First-principles data

WMo3S8 in P-6m2, -1.5% uniaxial strain along [11-20] by PET-OMat-S+D3(BJ) (machine-learned potential) => atomic volume 17.3 Å³/atom
rock-salt AlAs in Fm-3m by MACE-MPA-0 (machine-learned potential) => compression modulus 82 GPa [measured: AlAs (F-43m): bulk modulus = 78.1 GPa]
SnS, sheet, on the lattice of SnSe by GGA-PBEsol => lowest Γ-point phonon frequency excluding acoustic modes (imaginary reported as negative) 48.69 cm⁻¹
hafnium zirconium sulfide HfZrS4 in P-3m1, No. 164 by PBE+D3(BJ) => calculated bandgap 0.72 eV
NbCr3O8 in Pm by r2SCAN+rVV10 (remark: doubtful: it includes the strain energy of another functional's geometry) => E_form -2.40 eV atom⁻¹
8H-silicon carbide by LDA => average electron effective mass 0.38 m_e [measured: SiC (alpha, wurtzite, P63mc): electron mass = 0.6 m_e (300 K)]
hafnium zirconium oxide Hf3ZrO8 in Amm2, No. 38 by GGA-PBE (remark: doubtful) => hole eff. mass (directional harmonic avg.) 1.259 m_e
Ge1 S4 Sn1, 2D sheet by HSE => calculated direct gap E_g,dir 2.022 eV
alpha-tin in Fd-3m, No. 227 by r²SCAN => ν_H 0.256, Vickers hardness H_V from an empirical formula 3.833 GPa, longitudinal sound speed in the polycrystalline material 3.727 km/s, polycrystalline shear wave velocity 2.134 km/s, Debye temperature Θ_D from the average sound velocity 215.1 K [measured: Debye temperature = 210 K (gray); Sn (I41/amd): Vickers hardness = 7 kgf/mm² (microhardness), transverse speed of sound = 1670 m/s (298 K, rolled); Sn (beta (white tin), I41/amd): Poisson's ratio = 0.33; Sn (white, I41/amd): longitudinal speed of sound = 3.3 km/s (298 K)]
Co2NiSi6 in Cmmm by r²SCAN => N(E) within ~0.4 eV of E_F 0.250 states/eV per atom
silicon dioxide (SiO2) in P6_422, No. 181, under biaxial strain of +0.8% in the (0001) plane by Vashishta (force field) (remark: without LO-TO splitting) => highest optical phonon frequency at Γ 582 cm⁻¹ [measured: unstrained SiO2 (P42/mnm): highest zone-centre phonon = 966.2 cm⁻¹ (Raman)]
Pb2ZrHfO6 in Pmm2 by LDA => E_form -2.87 eV atom⁻¹
lithium zinc oxide Li6ZnO4 in P4_2/nmc, No. 137, under biaxial strain of +0.5% in the (001) plane by GGA-PBE => elastic strain energy 0.153 meV/atom, half-trace of the in-plane stress tensor (compression negative) 0.985 GPa
oP10-iron tetraboride by GGA-PBEsol => atomic volume 7.1 Å³/atom [measured: volume = 7.28 Å³/atom (diffraction)]
tin bismuth telluride SnBi2Te4, 2D sheet by GGA-PBE => avg. NN distance r_NN 3.128 angstrom, vertical height h between the lowest and highest atoms 11.30 angstrom, lattice parameter a 4.457 angstrom, ⟨d⟩ from the Bi site to its 6 NNs 3.192 angstrom
barium lead hafnium oxide BaPbHf2O6 in I4mm, No. 107 by LDA => atomic volume 13.9 Å³/atom
Si4Ge3C in P-43m, -3% biaxial strain in the (001) plane by r²SCAN => density of states at the Fermi energy 0.034 states/eV per atom, elastic strain energy 21.54 meV/atom, half-trace of the in-plane stress tensor (compression negative) -6.638 GPa
Br4 Cs6 O1 in R-3c, No. 167 by LDA (remark: doubtful) => hole eff. mass (directional harmonic avg.) 6.413 m_e
C14 Ta2Ni3Si by GGA-PBE => lattice parameter a 4.851 angstrom, lattice constant c 7.667 angstrom
vanadium monocarbide (VC) in Fm-3m, No. 225, same cell size and shape as NbC by GGA-PBEsol => net magnetization 0.00 μB per atom
Ge1 Si1 W1 in P3_212, No. 153, +0.75% axial strain in the [0001] direction by MACE-MPA-0 (machine-learned potential) (remark: without LO-TO splitting) => highest optical phonon frequency at Γ 319 cm⁻¹
GaAlSb2 in R3m by vdW-DF (remark: doubtful: the gap is so narrow that the bands may be crossed or inverted) => calculated bandgap 0.02 eV
indium(III) sulfide (In2S3) in R-3c, No. 167 by r²SCAN => calculated direct gap E_g,dir 1.052 eV [measured: In2S3 (β, I41/amd): smallest direct gap = 2.03 eV (300 K, optical)]
Bi2 Sc2 Se3 Te3 in Cm, No. 8 by PET-OMat-S+D3(BJ) (machine-learned potential) (remark: without LO-TO splitting) => highest optical phonon frequency at Γ 252 cm⁻¹
cubic RbPbI3 in Pm-3m, on the lattice of CsPbI3 by GW (G₀W₀@PBE) => calculated bandgap 2.13 eV
FeRhAl2 in Fm-3m by PET-OMat-S (machine-learned potential) => longitudinal sound speed in the polycrystalline material 6.822 km/s, polycrystalline shear wave velocity 3.837 km/s, Debye temperature Θ_D from the average sound velocity 545.6 K
Ge1 P8 Si4 Sn1 in Pm, No. 6 by optB88-vdW => N(E) within ~0.4 eV of E_F 0.166 states/eV per atom
Al8 As5 P3 in Cm, No. 8, Cm chemical order, 33% hetero-pairs by GGA-PBE => energy relative to the Cm ordering with 46% unlike pairs -0.026 meV/atom
scandium gallium oxide ScGaO3 in R3c, No. 161 by LDA => calculated bandgap 3.79 eV
iron trigallide (FeGa3) in P4_2/mnm, No. 136, under biaxial strain of +2.4% in the (001) plane by LAK => calculated bandgap 0.71 eV
SrZrSb2 in R-3m by PET-MAD-S 1.6 (machine-learned potential) (remark: without LO-TO splitting) => highest optical phonon frequency at Γ 184 cm⁻¹
copper strontium hydride CuSrH3 in Pm-3m, No. 221 by PET-OMat-S (machine-learned potential) (remark: without LO-TO splitting) => highest optical phonon frequency at Γ 976 cm⁻¹